{"compound": "PtSiTi (001)", "space_group": "Pnma, orthorhombic", "system": "7.3 Å film", "method": "GGA-PBEsol", "avg. NN distance r_NN [Å]": 2.469, "geometric slab thickness excluding atomic radii [Å]": 5.802, "shortest nearest-neighbor distance [Å]": 2.363}
{"compound": "clinopyroxene GeMgO₃ (001)", "space_group": "C2/c, monoclinic", "system": "10.2 Å film", "method": "r²SCAN", "ionisation energy [eV]": 6.65}
{"compound": "Al₂LaPd₂", "space_group": "P4/nmm, tetragonal", "method": "GGA-PBEsol", "electronic DOS in a window of about ±0.2 eV centered on the Fermi energy [states/eV per atom]": 0.771}
{"compound": "half-Heusler CoSbZr (110)", "space_group": "F4̄3m, cubic", "system": "8.6 Å film", "method": "r²SCAN", "surface energy γ [J/m2]": 1.85}
{"compound": "cubic perovskite O₃SrTi", "system": "neutral strontium vacancy defect (Vac_Sr), 40-atom cell, from the pure elements", "method": "GGA-PBEsol", "formation enthalpy [eV]": 8.72}
{"compound": "S", "space_group": "P3₂21, trigonal", "method": "revPBE+D3(BJ)", "atomic volume [Å³ per atom]": 21.4, "expt.": "S (Fddd): volume = 25.32 Å³/atom (diffraction)"}
{"compound": "ordered W₀.₅Mo₀.₅Se₂", "space_group": "Pmmn, orthorhombic", "system": "nanosheet, 1 layer", "method": "WC", "conduction band minimum below the vacuum level [eV]": 3.73}
{"compound": "ordered Mg₀.₅Zn₀.₅Te", "space_group": "P4̄m2, tetragonal", "system": "antimony at the tellurium position (Sb_Te), 6.25% Sb", "method": "HSE06+D3(BJ)", "calculated largest spacing between adjacent energy levels near the Fermi level [eV]": 1.394, "calculated energy gap between occupied and unoccupied states [eV]": 0.660, "M_tot per cell [Bohr magnetons]": 1, "largest single-site spin moment (m_max) [Bohr magnetons]": 0.276}
{"compound": "cubic Laves phase LaRu₂", "system": "platinum at the ruthenium position (Pt_Ru), 1 in 16", "method": "BLYP", "electronic DOS in a window of about ±0.4 eV centered on the Fermi energy [states/eV per atom]": 1.324}
{"compound": "LiH", "space_group": "Fm-3m", "system": "(110) surface, 5.6 Å film", "method": "GGA-PBE", "conduction band minimum below the vacuum level [eV]": 0.93}
{"compound": "Nb2O5", "space_group": "Cm", "method": "SevenNet-0+D3(BJ) (machine-learned potential)", "atomic volume [Å³ per atom]": 13.3, "expt.": "Nb2O5 (C2/c): volume = 11.91 Å³/atom (diffraction)"}
{"compound": "MgGeO2", "space_group": "P21/m", "method": "GGA-PBE", "atomic volume [Å³ per atom]": 14.1}
{"compound": "InNb₂S₄ScSe₄", "space_group": "Cm, monoclinic", "system": "nanosheet, 2 layers", "method": "PBE+D3(BJ)", "work function φ [eV]": 5.56}
{"compound": "CuAl2-type CrSb2", "space_group": "I4/mcm", "system": "(101) surface, 10.8 Å film", "method": "DFT-LDA", "magnetic moment per atom [μB per atom]": 0.66}
{"compound": "MoN", "space_group": "P63/mmc", "system": "(10-10) surface, 4.9 Å film", "method": "GGA-PBEsol", "avg. NN distance r_NN [Å]": 2.070, "geometric slab thickness excluding atomic radii [Å]": 3.792, "shortest nearest-neighbor distance [Å]": 2.065}
{"compound": "Ta4InTe4Se4", "space_group": "F-43m", "method": "PET-OMat-S (machine-learned potential)", "heat of formation [eV/atom]": -0.56}
{"compound": "MoNTi (110)", "space_group": "Imma, orthorhombic", "system": "4.5 Å film", "method": "DFT-LDA", "electronic DOS in a window of about ±0.2 eV centered on the Fermi energy [states/eV per atom]": 0.975}
{"compound": "OPtS", "space_group": "P3m1, trigonal", "method": "rVV10", "Hill shear modulus [GPa]": 47.58, "aggregate Young's modulus Y (VRH) [GPa]": 119.1, "elastic tensor component C11 [GPa]": 247.0, "elastic tensor component C12 [GPa]": 75.49, "elastic tensor component C13 [GPa]": 40.33, "elastic tensor component C33 [GPa]": 67.70}
{"compound": "TiS3", "space_group": "P21/m", "system": "sheet, 2 layers", "method": "DFT-LDA", "ionisation energy [eV]": 5.58}
{"compound": "ordered Hf₀.₅Ti₀.₅O₂", "space_group": "P2₁, monoclinic", "method": "GGA-PBEsol", "shortest nearest-neighbor distance [Å]": 1.873}
{"compound": "CSi", "space_group": "Iba2, orthorhombic", "method": "GGA-PBEsol", "remark": "doubtful: it includes the strain energy of another functional's geometry", "mixing enthalpy (reference states: Si and C, both in space group Ia3̄) [meV atom⁻¹]": -17.39}
{"compound": "rhombohedral Sb", "space_group": "R-3m", "method": "GGA-PBEsol", "unit cell dimension a [Å]": 4.319, "lattice constant c [Å]": 11.13, "expt.": "a = 4.3, c = 11.252 Å (A7, alpha-arsenic type)"}
{"compound": "MoNbSe₈W₂", "space_group": "Pmm2, orthorhombic", "system": "neutral tungsten vacancy defect (Vac_W) (site 2 of 2), 24-atom cell", "method": "GFN1-xTB (tight binding)", "electronic DOS in a window of about ±0.4 eV centered on the Fermi energy [states/eV per atom]": 0.767}
{"compound": "Cu₂Pd₂Si₂Zr₃", "space_group": "Amm2, orthorhombic", "method": "GGA-PBE", "remark": "doubtful: it includes the strain energy of another functional's geometry", "heat of formation [eV/atom]": -0.71}